Compound  Symmetry  Case  Method  Result  experiment
HfTaGe2Si2  #5  -  SevenNet-0 (machine-learned potential)  volume 16.2 Å³/atom  -
BaSrHfZrO6  Pmmm  -  MACE-MPA-0 (machine-learned potential)  volume 14.8 Å³/atom  -
BaMn3Sn4O12  #204  -  PBE+U  magnetic moment 0.25 μB/atom  -
Hg4Zn4S7Se  #156  -4.5% uniaxial strain parallel to [0001]  PW91  calculated band gap 0.25 eV  -
InGa3C3  #187  -  PBE  calculated band gap 0.00 eV  -
rocksalt LiCl  -  +2.4% (110) biaxial strain  rSCAN  volume 17.3 Å³/atom  unstrained LiCl (Fm-3m): volume 17.00 Å³/atom (diffraction)
TiHfO4  #216  -  PET-MAD-S 1.6 (machine-learned potential)  volume 26.9 Å³/atom  -
FeCoNi  #25  -  PBEsol  lattice constant a 2.468 Å; lattice constant b 3.484 Å; lattice constant c 7.442 Å; density 9.005 g/cm³; mean distance to the nearest neighbour 2.438 Å  -
zincblende AlP  #216  -  LDA  calculated smallest direct gap 2.889 eV  smallest direct gap 3.62 eV
In2NP  #156  -  PBE  volume 21.0 Å³/atom  -
Pb2ZrHfO6  #160  -  PBE  energy relative to the P4/mmm structure -41.77 meV/atom  -
La2RuVO6  #123  -  r2SCAN  spin polarisation near the Fermi level -46.82 %  -